ordered Hf0.5Ti0.5O2 [#109], (001)-plane biaxial strain: +1.5%
functional: DFT (PBEsol)
lattice constant a: 6.782 Å
c: 6.111 Å
crystallographic density D_x: 6.862 g/cm^3
mean nearest-neighbour distance: 1.973 Å
shortest Ti–neighbor distance in the first coordination shell: 1.948 Å
longest Ti bond length in the first coordination shell: 2.066 Å
experimental value: unstrained Hf0.5Ti0.5O2 (Pbcn): density = 7.21 g/cm³

ordered W0.75Mo0.25Te2 [#187]
functional: GLLB-SC
computed lowest direct band-gap energy E_dir: 1.181 eV

tetragonal SrSnO3 [#140]
functional: PBE+D3
computed band gap E_g: 1.46 eV
experimental value: SrSnO3 (Pnma): optical gap = 4.1 eV (roughly, an indirect gap, at an unstated temperature)

Al2 Ga1 In3 N6 [#156]
functional: DFT (PBEsol)
computed band gap E_g: 0.24 eV

Na2 S1 [#225]
functional: PET-OMat-S (machine-learned potential)
lowest optical phonon frequency at Γ (imaginary shown as negative): 178.8 cm^-1

spinel Sn2SiN4
functional: MACE-MPA-0 (machine-learned potential)
Voigt–Reuss–Hill shear modulus: 122.6 GPa
polycrystalline Young's modulus (Hill): 304.3 GPa
stiffness matrix element C11: 342.9 GPa
stiffness matrix element C12: 122.7 GPa
stiffness matrix element C44: 131.7 GPa
isotropic Poisson ratio (VRH): 0.241

Al5 Cu3 Pt2 [#123], +1.5% (001) biaxial strain, out-of-plane dimension fixed
functional: DFT (r2SCAN)
remark: doubtful
N(E) within ~0.2 eV of E_F: 0.271 states/eV per atom

α-cristobalite-like CO2
functional: rev-vdW-DF2
atomic volume: 7.6 Å^3/atom
experimental value: CO2 (Pa-3): volume = 14.82 Å³/atom (150 K, diffraction)

Bi3 Sb1 Se1 Te5 [#8]
functional: DFT (PBE)
ΔH_f: -0.23 eV atom⁻¹

Ge1 Si2 [#12], uniaxial [100] strain of +3.6%
functional: GFN1-xTB (tight binding)
computed lowest direct band-gap energy E_dir: 0.630 eV

Mo3 S6 Se2 W1 [#187]
functional: PET-OMat-S+D3(BJ) (machine-learned potential)
ΔH_f: -0.89 eV atom⁻¹

O4 Si1 W1 [#52]
functional: DFT (LDA)
atomic volume: 12.2 Å^3/atom

Co8 Ta3 Ti1 [#115]
functional: MACE-MPA-0 (machine-learned potential)
Voigt–Reuss–Hill shear modulus: 74.98 GPa
polycrystalline Young's modulus (Hill): 202.4 GPa
stiffness matrix element C11: 329.8 GPa
stiffness matrix element C12: 159.9 GPa
stiffness matrix element C13: 182.2 GPa
stiffness matrix element C33: 311.4 GPa

Cr1 O6 Pb2 Ti1 [#123]
functional: PET-OMat-S (machine-learned potential)
lowest optical phonon frequency at Γ (imaginary shown as negative): -134.0 cm^-1

Ca3ZnS4 [Pm-3m]
functional: mBJ
effective mass of electrons: 0.21 m0

Al2 Ga1 In1 Se6 [#146]
functional: HSE06@PBE
computed lowest direct band-gap energy E_dir: 1.123 eV

O3-NaVS2 [#166]
functional: DFT (r2SCAN)
remark: not the ground state
highest spin magnetic moment among all atomic sites: 1.854 Bohr magnetons

Te2 V1, two-dimensional crystal, lattice parameters set to TaTe2 values
functional: DFT (LDA)
remark: without LO-TO splitting
top zone-centre optical mode: 286 cm^-1

Hf3 S3 Se5 Ta1, two-dimensional crystal, in-plane strain: +1%, biaxial
functional: revPBE
WF: 4.91 eV

Mg1 S1 Se1 Zn1 [#160]
functional: PET-OMAD-S (machine-learned potential)
Voigt–Reuss–Hill shear modulus: 20.28 GPa
polycrystalline Young's modulus (Hill): 54.52 GPa
stiffness matrix element C11: 93.08 GPa
stiffness matrix element C12: 44.28 GPa
stiffness matrix element C13: 38.27 GPa
stiffness matrix element C33: 96.60 GPa

ordered Na0.75Li0.25Br [#215]
functional: PBE0@PBE
computed lowest direct band-gap energy E_dir: 6.132 eV

galena (PbS) [#225]
functional: DFT (PBE)
atomic volume: 27.1 Å^3/atom
experimental value: volume = 26.15 Å³/atom (diffraction)

Ga1 La2 Ni1 Sb4 [#115]
functional: DFT (PBE)
ΔH_f: -0.67 eV atom⁻¹

ordered CdS0.4Se0.6 [#12], under +2.25% shear between [100] and [010]
functional: DFT (r2SCAN)
remark: doubtful: the gap is so narrow that the bands may be crossed or inverted
computed lowest direct band-gap energy E_dir: 0.140 eV